DFT results

Task: estimate the rev-vdW-DF2 result for SbSe (#44).
Answer: density of states within about 0.2 eV of the Fermi level 0.087 states/eV per atom

Task: estimate the HSE result for GaAl4As2Sb3 (I-4m2).
Answer: theoretical smallest direct gap 1.615 eV

Q: What does GGA-PBEsol give for Fe3Pb2 (#166)?
A: The density is 11.54 g/cm³, the mean distance to the nearest neighbour is 2.585 Å, the lattice constant a is 5.394 Å, the lattice constant c is 19.94 Å and the mean distance from the Pb site to its 9 nearest neighbours is 2.835 Å.

Q: What does SCAN+rVV10 give for RuNi2Cu2 (#44) (remark: doubtful: it includes the strain energy of another functional's geometry)?
A: The energy of formation is 0.18 eV per atom.

Task: estimate the rVV10 result for C11H12FIN4O3 (#1) (remark: doubtful: the cell isn't fully relaxed).
Answer: volume 9.9 Å³ per atom
When it is measured, the volume is 10.30 Å³/atom (293 K, diffraction).

Q: What does PBE0 give for GeSi5 (#21)?
A: The theoretical smallest direct gap is 1.793 eV.

Q: What does HSE give for In4Al2P5As (#156) (-0.8% biaxial strain in the (0001) plane)?
A: The theoretical smallest direct gap is 1.571 eV, the hole mass (harmonic mean over directions) is 0.281 m_e, the energy relative to the unstrained cell is 1.538 meV/atom and the mean in-plane stress, positive in tension is -1.276 GPa.

Task: estimate the BEEF-vdW result for Sr3Zn2Sn2 (#71).
Answer: density of states within about 0.2 eV of the Fermi level 0.494 states/eV per atom

Q: What does r2SCAN+D3(BJ) give for SbS2 (#12) (+3% biaxial strain in the (001) plane, other dimensions held)?
A: The mean distance to the nearest neighbour is 2.330 Å, the shortest distance from S to its first shell of neighbours is 2.066 Å and the longest distance from S to its first shell of neighbours is 2.782 Å.

Task: estimate the r²SCAN result for RuPt4NiSi4 (#38) (+1% uniaxial strain along [100]).
Answer: density of states within about 0.2 eV of the Fermi level 0.461 states/eV per atom, energy relative to the unstrained cell 0.938 meV/atom and uniaxial stress, positive in tension 1.985 GPa

Q: What does GGA-PBEsol give for Ag2GeS3 (#36) (+2.4% biaxial strain in the (100) plane, other dimensions held) (remark: doubtful: the gap is so narrow that the bands may be inverted)?
A: The mean electron mass is 0.09 electron masses.

Q: What does r²SCAN give for Pt10CoNi (#10) (remark: not the ground state; doubtful)?
A: The density of states within about 0.4 eV of the Fermi level is 0.893 states/eV per atom and the largest spin moment on one atom is 2.400 μB.